Computed values

copper niobium fluoride (CuNbF8) (P2/c) by r2SCAN meta-GGA -> mean atomic volume 13 Å3/atom
Ba4Zr27InPb4 intermetallic (P4/mmm) by r2SCAN meta-GGA -> bulk modulus B_0 47 GPa
GeSiO4 (Cmmm) by HSE06 hybrid DFT -> calculated E_g (direct) 5.29 eV, calculated band gap in the presence of spin-orbit coupling 5.29 eV
Ti3CuAu2 intermetallic (Pmma) by r2SCAN meta-GGA -> shear modulus μ 50 GPa, elastic modulus 135 GPa
TlBi5B10O24 (P-1) by HSE06+D3 -> mean atomic volume 11 Å3/atom
CsCl-type zirconium cobalt, nonmagnetic calculation by r2SCAN+rVV10 -> heat of formation -0.1 eV/atom; vs experiment: ZrCo (Pm-3m): formation enthalpy = -0.371 eV/atom (298 K, direct synthesis calorimetry)
titanium tantalum tin carbide (Ti2TaSn2C2) (R-3m) by r2SCAN meta-GGA -> heat of formation -0.6 eV/atom
Ni2Pd4Pt3 intermetallic (I4/mmm) by r2SCAN meta-GGA -> magnetic moment 0.5 μB per atom
Dy15O25Tl (P1) by HSEsol (remark: 4f levels left out) -> calculated E_g (direct) 4.30 eV, calculated band gap in the presence of spin-orbit coupling 4.22 eV
SrY2Se4 (Pnma) by HSE06 hybrid DFT -> calculated E_g (direct) 2.21 eV, calculated band gap in the presence of spin-orbit coupling 2.13 eV
CoMnO10Si2Sr2 (P-1) by r2SCAN meta-GGA -> mean atomic volume 12 Å3/atom
calcium magnesium zirconium nitride (CaMg2Zr3N6) (R3m) by r2SCAN meta-GGA -> hydrogenic donor binding energy 47.9 meV, hydrogenic donor radius 5.0 angstrom, static dielectric constant for point-charge screening 30.3
hafnium zirconate (P2_1/c) by r2SCAN meta-GGA -> static dielectric constant κ 22; vs experiment: Hf0.5Zr0.5O2 (alloy): static permittivity = 61 (10 nm film, 1 kHz, zero bias, oxygen-deficient (0.1 s ozone dose), mixed orthorhombic/tetragonal, small-signal capacitance)
calcium nickel silicide (CaNiSi2) (Cmcm) by DFT (PBEsol) -> magnetic moment 0.0 μB per atom
ScNbFeAl3 intermetallic (R-3m) by r2SCAN meta-GGA -> magnetic moment 0.4 μB per atom
wurtzite BeTe (P63mc) by r2SCAN+rVV10 -> density 5.06 g/cm3, formation energy with respect to competing phases 7 meV/atom, cohesive energy of the solid 3.65 eV/atom; vs experiment: BeTe (F-43m): cohesive energy = 661 kJ/mol (heats of formation); BeTe (zincblende, F-43m): density = 5.09 g/cm³ (calculated (X-ray) density)
Y2MnOs3 (P63/mmc) by r2SCAN meta-GGA -> mean atomic volume 18 Å3/atom
O6SSi3 (P2_1) by an optimally tuned hybrid (PBE-based) -> min. direct gap minus E_g (optimally tuned hybrid DFT) 0.00 eV, tuned short-range Hartree–Fock exchange fraction 27.3 %, Wannier spread Ω of the orbital used for tuning 1.32 Å²
Ge2HfO6 (P-31m) by PBEsol, of the electrons alone, at long wavelengths -> refr. index 2.129, optical birefringence 0.014
palladium zirconium nitride (Pd8Zr27N24) (R32) by r2SCAN meta-GGA -> density of states at the Fermi level 0.224 per eV per atom
thallium yttrium protactinium oxide (TlY2Pa3O12) (P-3m1) by r2SCAN meta-GGA -> heat of formation -3.5 eV/atom
Na2Ho2SnGe3Te8 (Pm) by r2SCAN+rVV10 -> mean atomic volume 30 Å3/atom
La2ScRh4Al (I4/mmm) by r2SCAN meta-GGA -> magnetic moment 0.0 μB per atom
LuHfTaNbC4 (P2/m), dilute Cu solute by r2SCAN meta-GGA -> solution energy of Cu relative to its pure element 2.88 eV, enthalpy of solution of Cu at saturation 2.88 eV, Cu solute misfit volume ΔV 9.7 Å3, solution enthalpy difference (at saturation minus from the element) 0.00 eV